K₂Ag₂TiTe₄ [P4₂/mcm, no. 132] was studied in PET-OMat-S+D3(BJ) (machine-learned potential), where its second-order elastic constant C44 equals 5.79 GPa, its maximum zone-centre phonon frequency ω_max of the modelled cell equals 273.6 1/cm, its Poisson's ratio (Hill) equals 0.327, its longitudinal wave velocity of the polycrystalline aggregate equals 2.739 km s⁻¹, its polycrystalline transverse sound velocity equals 1.388 km s⁻¹ and its Debye temperature (elastic) equals 147.3 K.
Within MACE-MPA-0 (machine-learned potential), Y₃Fe₂ [P6₃/m, no. 176] is found to have a second-order elastic constant C44 of 24.73 GPa, a maximum zone-centre phonon frequency ω_max of the modelled cell of 345.1 1/cm, a Poisson's ratio (Hill) of 0.328, a longitudinal wave velocity of the polycrystalline aggregate of 4.011 km s⁻¹, a polycrystalline transverse sound velocity of 2.030 km s⁻¹ and a Debye temperature (elastic) of 238.2 K.
Within PET-OMat-S (machine-learned potential), Cd₄SSeTe₂ [R3m, no. 160] is found to have a second-order elastic constant C44 of 12.42 GPa, a Poisson's ratio (Hill) of 0.339, a longitudinal wave velocity of the polycrystalline aggregate of 3.351 km s⁻¹, a polycrystalline transverse sound velocity of 1.654 km s⁻¹ and a Debye temperature (elastic) of 174.1 K.
Within Stillinger-Weber (force field), Cd₂Zn₂TeSe₃ [R3m, no. 160] is found to have a second-order elastic constant C44 of 24.08 GPa, a maximum zone-centre phonon frequency ω_max of the modelled cell of 311.9 1/cm, a Poisson's ratio (Hill) of 0.300, a longitudinal wave velocity of the polycrystalline aggregate of 4.139 km s⁻¹, a polycrystalline transverse sound velocity of 2.211 km s⁻¹ and a Debye temperature (elastic) of 246.9 K.
Al2AsSb [R3m] was studied in PET-OMat-S+D3(BJ) (machine-learned potential), where its second-order elastic constant C44 equals 28.00 GPa.
Within PET-OMat-S (machine-learned potential), HfMoN2 [P-6m2] is found to have a second-order elastic constant C44 of 72.72 GPa, a Poisson's ratio (Hill) of 0.365, a longitudinal wave velocity of the polycrystalline aggregate of 5.923 km s⁻¹, a polycrystalline transverse sound velocity of 2.730 km s⁻¹ and a Debye temperature (elastic) of 393.3 K.
3R-MoSeS was studied in PBE+D3(BJ), where its second-order elastic constant C44 equals 25.27 GPa, its maximum zone-centre phonon frequency ω_max of the modelled cell equals 437.1 1/cm and its energy relative to the composition-weighted average of MoS₂ and MoSe₂ in their R3m forms equals 3.270 meV/atom.
Within PBEsol, MgZnIn₄O₈ [F4̄3m, no. 216] is found to have a second-order elastic constant C44 of 71.51 GPa and a Poisson's ratio (Hill) of 0.321.
Within PET-OMAD-S (machine-learned potential), MgSnN2 [P3m1] is found to have a second-order elastic constant C44 of 49.75 GPa, a Poisson's ratio (Hill) of 0.290, a longitudinal wave velocity of the polycrystalline aggregate of 6.311 km s⁻¹, a polycrystalline transverse sound velocity of 3.431 km s⁻¹ and a Debye temperature (elastic) of 472.4 K.
Within PET-MAD-S 1.6 (machine-learned potential), ordered Ba₀.₅Sr₀.₅F₂ [R3̄m, no. 166] is found to have a second-order elastic constant C44 of 32.07 GPa, a Poisson's ratio (Hill) of 0.298, a longitudinal wave velocity of the polycrystalline aggregate of 4.812 km s⁻¹, a polycrystalline transverse sound velocity of 2.579 km s⁻¹ and a Debye temperature (elastic) of 327.3 K.
GaVSe₄ [I4̄, no. 82] was studied in PBEsol (remark: doubtful), where its second-order elastic constant C44 equals 14.78 GPa and its Poisson's ratio (Hill) equals 0.241.
NiCuAl₂ [P4/mmm, no. 123] was studied in PET-OMat-S (machine-learned potential), where its second-order elastic constant C44 equals 100.3 GPa and its Poisson's ratio (Hill) equals 0.321.
Within PET-OMat-S+D3(BJ) (machine-learned potential), In4Se3S [P3m1] is found to have a second-order elastic constant C44 of 5.37 GPa and a Poisson's ratio (Hill) of 0.316.
Within PET-OMat-S (machine-learned potential), ordered ZnS₀.₇₅Te₀.₂₅ [P3m1, no. 156] is found to have a second-order elastic constant C44 of 24.98 GPa, a Poisson's ratio (Hill) of 0.291, a longitudinal wave velocity of the polycrystalline aggregate of 4.622 km s⁻¹, a polycrystalline transverse sound velocity of 2.509 km s⁻¹ and a Debye temperature (elastic) of 295.7 K.
CdHgSeTe [P3m1, no. 156] was studied in Stillinger-Weber (force field), where its second-order elastic constant C44 equals 17.77 GPa, its Poisson's ratio (Hill) equals 0.317, its longitudinal wave velocity of the polycrystalline aggregate equals 3.226 km s⁻¹, its polycrystalline transverse sound velocity equals 1.672 km s⁻¹ and its Debye temperature (elastic) equals 177.5 K.
Within MACE-MPA-0 (machine-learned potential), Li₂AuAlAs₂ [R3m, no. 160] is found to have a second-order elastic constant C44 of 18.75 GPa.
CoCu2 [Fm-3m] was studied in PBEsol, where its second-order elastic constant C44 equals 0.82 GPa.
Within MACE-MPA-0 (machine-learned potential), Co6NiPtSi8 [R3] is found to have a second-order elastic constant C44 of 90.74 GPa, a maximum zone-centre phonon frequency ω_max of the modelled cell of 410.6 1/cm and an energy relative to the composition-weighted average of Co₃PtSi₄ and Co₃NiSi₄ in their R3 forms of 4.123 meV/atom.
Within PET-OMat-S (machine-learned potential), ordered FeGe₀.₅Si₀.₅ [P6̄m2, no. 187] is found to have a second-order elastic constant C44 of 84.92 GPa.
Within PET-OMAD-S (machine-learned potential), ordered Si₁.₅Ge₀.₅C [I4̄m2, no. 119] is found to have a second-order elastic constant C44 of 104.4 GPa, a Poisson's ratio (Hill) of 0.281, a Vickers hardness H_V from an empirical formula of 11.67 GPa, a longitudinal wave velocity of the polycrystalline aggregate of 8.175 km s⁻¹, a polycrystalline transverse sound velocity of 4.513 km s⁻¹ and a Debye temperature (elastic) of 633.5 K.
Pb₃S₂Se [P3̄m1, no. 164] was studied in MACE-MPA-0 (machine-learned potential), where its second-order elastic constant C44 equals 34.29 GPa, its Poisson's ratio (Hill) equals 0.287, its longitudinal wave velocity of the polycrystalline aggregate equals 3.243 km s⁻¹, its polycrystalline transverse sound velocity equals 1.771 km s⁻¹ and its Debye temperature (elastic) equals 193.1 K.
Within MACE-MPA-0+D3(BJ) (machine-learned potential), MoSeTe [R3m, no. 160] is found to have a second-order elastic constant C44 of 14.02 GPa.
Ag₂NiSn [P4/nmm, no. 129] was studied in SevenNet-0 (machine-learned potential) (remark: doubtful: it relaxed to a cell whose proportions differ from the given one's by over 8%), where its second-order elastic constant C44 equals 10.39 GPa.
LuYPCl [R3m, no. 160] was studied in PET-OMAD-S (machine-learned potential) (remark: doubtful: it relaxed to a cell whose proportions differ from the given one's by over 8%), where its second-order elastic constant C44 equals 24.93 GPa, its Poisson's ratio (Hill) equals 0.270, its longitudinal wave velocity of the polycrystalline aggregate equals 3.554 km s⁻¹, its polycrystalline transverse sound velocity equals 1.995 km s⁻¹ and its Debye temperature (elastic) equals 238.5 K.
CdInAlO4 [R3m] was studied in MACE-MPA-0+D3(BJ) (machine-learned potential), where its second-order elastic constant C44 equals 24.22 GPa, its Poisson's ratio (Hill) equals 0.381, its longitudinal wave velocity of the polycrystalline aggregate equals 5.778 km s⁻¹, its polycrystalline transverse sound velocity equals 2.533 km s⁻¹ and its Debye temperature (elastic) equals 367.6 K.
wurtzite InN [P63mc] was studied in r²SCAN, where its second-order elastic constant C44 equals 50.38 GPa, its Poisson's ratio (Hill) equals 0.322, its longitudinal wave velocity of the polycrystalline aggregate equals 5.598 km s⁻¹, its polycrystalline transverse sound velocity equals 2.872 km s⁻¹ and its Debye temperature (elastic) equals 383.3 K. In the lab, InN (P63mc) shows a Debye temperature of 660 K (298 K). In the lab, InN (P63mc) shows a C44 of 55 GPa (film, grazing-incidence inelastic x-ray scattering).
Within PBE, TiCuAl [P3m1, no. 156] (remark: doubtful) is found to have a second-order elastic constant C44 of 38.49 GPa and a Poisson's ratio (Hill) of 0.336.
Within PET-MAD-S 1.6 (machine-learned potential), TaNbWC3 [I4mm] is found to have a second-order elastic constant C44 of 78.56 GPa, a Poisson's ratio (Hill) of 0.299, a longitudinal wave velocity of the polycrystalline aggregate of 5.983 km s⁻¹, a polycrystalline transverse sound velocity of 3.204 km s⁻¹ and a Debye temperature (elastic) of 480.2 K.
Within Stillinger-Weber (force field), ordered ZnS₀.₅Te₀.₅ [P3m1, no. 156] is found to have a second-order elastic constant C44 of 28.08 GPa.
Within MACE-MPA-0 (machine-learned potential), Ti2HfCN2 [P-3m1] is found to have a second-order elastic constant C44 of 185.5 GPa, a Poisson's ratio (Hill) of 0.223, a longitudinal wave velocity of the polycrystalline aggregate of 7.750 km s⁻¹, a polycrystalline transverse sound velocity of 4.629 km s⁻¹ and a Debye temperature (elastic) of 696.1 K.
Within PET-OMat-S (machine-learned potential), Rh₃AgCu₄ [P3m1, no. 156] is found to have a second-order elastic constant C44 of 46.97 GPa and a Poisson's ratio (Hill) of 0.327.
Li₇Au₂N₃ [R3̄m, no. 166] was studied in PBE, where its second-order elastic constant C44 equals 23.24 GPa.